Simulation summary

As$_{4}$Se$_{4}$BrClI$_{2}$, free-standing 2D crystal / HSEsol / valence band maximum below the vacuum level 5.9 eV
InAlO$_{3}$ (#8), -0.75% axial strain in the [001] direction / SevenNet-l3i5 (machine-learned potential) / volume per atom 12 Å³/atom
NaScZn$_{4}$P$_{4}$ (#10) / PBEsol / mass density 4.347 g/cm³ / average distance from each atom to its closest neighbor 2.441 Å / unit-cell edge length a 6.471 Å / unit-cell edge length b 3.917 Å / unit-cell edge length c 6.835 Å / conventional unit-cell parameter β 91.13 °
Te (#221), -2% axial strain in the [110] direction / rSCAN / computed band gap E$_{g}$ 0.0 eV [experimental value: unstrained Te (P3121): band gap 0.33 eV (0 K)]
GeSi13 (R3m), -1% uniaxial strain along [1-100] / PBE / E(ε) − E(0) 1.003 meV/atom / tension-positive uniaxial stress -1.553 GPa
ZnCdSc4O8 (F-43m) / MACE-MPA-0 (machine-learned potential) / volume per atom 13 Å³/atom
KBiZr$_{2}$O$_{6}$ (#12) / MACE-MPA-0 (machine-learned potential) (remark: without LO-TO splitting) / highest optical phonon frequency at Γ 736 cm-1
NbWO4 (Cmmm), +1.6% biaxial strain in the (001) plane, other dimensions held / AM05 / E(ε) − E(0) 12.12 meV/atom / average of the two in-plane principal stresses (tension taken as positive) 10.23 GPa
BeCo (Pm-3m) / HSE06 (remark: doubtful) / net spin moment 0.2 μB per atom
GeO$_{2}$ (#119) / MACE-MPA-0 (machine-learned potential) / volume per atom 18 Å³/atom [experimental value: GeO2 (P42/mnm): volume 9.23 Å³/atom (diffraction)]
CaCdCl$_{4}$ (#12) / PET-OMat-S+D3(BJ) (machine-learned potential) (remark: without LO-TO splitting) / highest optical phonon frequency at Γ 253 cm-1
SnWS$_{2}$Se$_{2}$ (#156) / rVV10 / density of electronic states g(E) within roughly 0.2 eV on either side of the Fermi level 0.278 states/eV per atom / G$_{VRH}$ 23.25 GPa / polycrystalline Young's modulus (Hill) 58.85 GPa / elastic tensor component C$_{11}$ 125.0 GPa / elastic tensor component C$_{12}$ 33.37 GPa / elastic tensor component C$_{13}$ 17.46 GPa
GeSi$_{3}$ (#115) / PBE (remark: without LO-TO splitting) / highest optical phonon frequency at Γ 477 cm-1 [experimental value: Si0.75Ge0.25 (diamond-type random alloy, Fd-3m): highest zone-centre phonon 502 cm⁻¹ (film, 300 K, Raman scattering)]
Ni$_{4}$GeSi (#187), pressure: 7.5 GPa / PBE / volume per atom 11 Å³/atom
RbLaTi$_{2}$O$_{6}$ (#123) / SevenNet-l3i5 (machine-learned potential) / volume per atom 12 Å³/atom
FePdPtNi (Pmmm) / PBEsol / density of electronic states g(E) within roughly 0.2 eV on either side of the Fermi level 0.856 states/eV per atom / average Fermi velocity 3.145 10⁵ m/s / spin polarisation in the vicinity of the Fermi level -54.09 % / highest spin magnetic moment among all atomic sites 3.092 μ_B